Calculated properties

According to rSCAN, SnReS4 in C2/m has a near-Fermi-level density of states (DOS, window half-width ≈ 0.2 eV) of 0.322 states/eV per atom, a spin polarization around the Fermi energy of 51.09 % and a largest single-site spin moment (m_max) of 2.168 μB.
According to WC, SnPbMg2Se2Te2 in P3m1 has an electron band mass of 0.30 m_e.
According to r²SCAN, RbVBr3 in P63/mmc (-1.5% uniaxial strain along [1-100]) has a mean lateral strain ε_lat of 0.346 %.
At the HSE06 level, O1 Ti3 Zr1 in #221 shows an enthalpy of formation of -1.08 eV/atom.
According to PBEsol, Hf2IrPdSi2 in P21/m has a mean atomic volume of 15.6 Å^3/atom.
At the rVV10 level, carbon diselenide in #205 shows a mean atomic volume of 28.9 Å^3/atom.
At the MACE-MPA-0 (machine-learned potential) level, Cd4 Pb4 S7 Se1 in #156 shows an enthalpy of formation of -0.50 eV/atom.
At the rev-vdW-DF2 level, Se1 Sn1 Te1 in #156 shows a mean atomic volume of 27.9 Å^3/atom.
According to r2SCAN+D3(BJ)-ATM, S3 Se1 V1 W1 in #156 (pressurized to 4 GPa) has a near-Fermi-level density of states (DOS, window half-width ≈ 0.4 eV) of 0.186 states/eV per atom, a spin polarization around the Fermi energy of -49.32 % and a largest single-site spin moment (m_max) of 0.891 μB.
According to WC, Al1 Ga4 In1 N8 Y2 in #38 (remark: doubtful: it includes the strain energy of another functional's geometry) has an enthalpy of formation of -0.91 eV/atom.
At the PET-OMAD-S (machine-learned potential) level, Ba1 Pb2 Te3 in #164 shows an enthalpy of formation of -0.81 eV/atom.
According to PBEsol, Ag3 Sn4 in #166 has a computed band-gap energy of 0.00 eV.
According to HSE06, Ag2 Mg1 Se4 Zr1 in #82 ((001)-plane biaxial strain: +3.6%) has a unit-cell edge length a of 6.316 angstrom, a unit cell dimension c of 11.28 angstrom, a density ρ of 4.778 g/cm^3, a mean nearest-neighbor separation of 2.594 angstrom, a shortest Zr nearest-neighbour distance of 2.545 angstrom and a longest Zr–X distance (X = first-shell neighbor) of 2.545 angstrom.
According to rVV10, C6H9N3S2 in P21 (remark: doubtful) has a mh* (harmonic average over directions) of 3.698 m_e.
At the LDA level, Hg2 Mg1 Te3 in #164 shows a near-Fermi-level density of states (DOS, window half-width ≈ 0.2 eV) of 0.553 states/eV per atom.
At the PET-MAD-S 1.6 (machine-learned potential) level, Hf1 Ta1 W4 in #12 (remark: without LO-TO splitting) shows a highest-frequency Γ mode without LO–TO splitting of 187 cm-1.
At the WC level, SrNiPdSi in P-3m1 shows a computed band-gap energy of 0.00 eV.
According to PBEsol, GaSe in Pnnm has a mean atomic volume of 22.4 Å^3/atom. In the lab, GaSe (P63/mmc) shows a volume of 24.24 Å³/atom (diffraction).
At the HSE06+D3 level, C2 N4 O4 Te3 in #15 (+2.4% axial strain in the [010] direction) shows a computed band-gap energy of 1.45 eV.
At the PBEsol level, HfTe3Se in Ama2 shows a near-Fermi-level density of states (DOS, window half-width ≈ 0.2 eV) of 0.256 states/eV per atom, a Voigt–Reuss–Hill shear modulus of 25.46 GPa, a Young's modulus (Voigt–Reuss–Hill average) of 59.41 GPa, a ν_VRH of 0.167, a vL (polycrystal) of 2.921 km/s and a S-wave velocity of the polycrystalline material of 1.847 km/s.
At the PBEsol level, WC-type NbN in P-6m2 shows a near-Fermi-level density of states (DOS, window half-width ≈ 0.2 eV) of 0.125 states/eV per atom.
At the LDA level, W2Co2Ni3 in Cmmm (spins parallel) shows a near-Fermi-level density of states (DOS, window half-width ≈ 0.4 eV) of 1.159 states/eV per atom, a spin polarization around the Fermi energy of -14.61 % and a largest single-site spin moment (m_max) of 1.161 μB.
According to TM, Sc2OsAg in P4/mmm (remark: doubtful: it includes the strain energy of another functional's geometry) has an enthalpy of formation of -0.36 eV/atom.
According to r2SCAN+rVV10, Al1 F1 N1 in #12 (remark: doubtful: the gap is so narrow that the bands may be inverted) has a mh* (harmonic average over directions) of 0.146 m_e.
At the HSE06 level, B2AsN in P-4m2 shows a computed band-gap energy of 0.96 eV.
At the r²SCAN level, As3 Cu1 Ge2 in #44 (remark: doubtful: the average over energy may be far from the value at the Fermi level itself, and can even change the other way) shows a near-Fermi-level density of states (DOS, window half-width ≈ 0.2 eV) of 0.090 states/eV per atom.
At the r²SCAN level, V3CoNi3Si5 in R3m shows a near-Fermi-level density of states (DOS, window half-width ≈ 0.4 eV) of 0.340 states/eV per atom, a spin polarization around the Fermi energy of -0.12 % and a largest single-site spin moment (m_max) of 1.030 μB.
At the PBEsol level, Ba2GaO3Br in P4/nmm (remark: doubtful: the cell is unstable against strain in DFT) shows an elastic stiffness c44 of 27.50 GPa, a ν_VRH of 0.223, a vL (polycrystal) of 3.700 km/s, a S-wave velocity of the polycrystalline material of 2.210 km/s and a Debye temperature ΘD from the average sound velocity of 276.2 K.
According to r²SCAN, As2 In5 N3 in #5 has a mean distance between the nitrogen site and the 4 closest atoms of 2.204 angstrom.
At the PBEsol level, Co1 Cr1 Cu2 O4 in #164 (120° spin-spiral state) shows a mean nearest-neighbor separation of 1.860 angstrom.
At the SevenNet-0 (machine-learned potential) level, Ti2CoVSi2 in R3m shows a bulk elastic modulus of 152 GPa.
According to PET-OMat-S (machine-learned potential), Ac1 Fe1 H6 Na1 in #156 has a Voigt–Reuss–Hill shear modulus of 26.63 GPa, a Young's modulus (Voigt–Reuss–Hill average) of 67.32 GPa, an elastic stiffness c11 of 120.8 GPa, an elastic stiffness c12 of 33.80 GPa, an elastic stiffness c13 of 7.38 GPa and an elastic stiffness c33 of 97.07 GPa.